Ba2GeSe4 (Ama2, No. 40), -1.6% biaxial strain in the (001) plane
functional: PBEsol
atomic volume: 30.7 Å³ per atom
observed: unstrained Ba2GeSe4 (P21/m): volume 30.72 Å³/atom (diffraction)

TlIrTe2 (P-3m1)
functional: LDA+SOC
DOS near EF (about ±0.2 eV): 0.326 states/eV per atom
Fermi velocity averaged over the Fermi surface: 4.796 10⁵ m/s

TiPtSSe3 (Pm)
functional: r2SCAN+D3(BJ)
E_form: -0.88 eV/atom

ordered BaSe0.25Te0.75 (Cmmm, No. 65)
functional: PET-MAD-S 1.6 (machine-learned potential)
lowest ω_opt(Γ) (< 0 if imaginary): 43.72 cm⁻¹
orientation-averaged phonon thermal conductivity at 300 K: 4.125 W/(m K)
mean phonon thermal conductivity κph at 300 K, excluding phonon-isotope scattering: 4.173 W/(m K)

Co2NiSi3P6 (C2, No. 5), -1.2% biaxial strain in the (010) plane
functional: SevenNet-0 (machine-learned potential)
remark: doubtful: it relaxed to a cell whose proportions differ from the given one's by over 8%
lowest ω_opt(Γ) (< 0 if imaginary): -40.27 cm⁻¹

Pb4SiGe3 (P3m1), -0.75% biaxial strain in the (10-10) plane
functional: SevenNet-0 (machine-learned potential)
remark: without LO-TO splitting
highest Γ-point phonon frequency: 287 cm⁻¹

Y3Zn2CdIn6 (C2/m, No. 12)
functional: r²SCAN
DOS near EF (about ±0.4 eV): 0.333 states/eV per atom
highest zone-center phonon frequency of the computed cell: 188.6 cm⁻¹
mixing energy relative to YZnIn2 and YCdIn2 in the P4/mmm structure: 3.434 meV/atom

CsKPH (P3m1, No. 156)
functional: LDA
remark: doubtful: it relaxed to a cell whose proportions differ from the given one's by over 8%
E_form: -0.46 eV/atom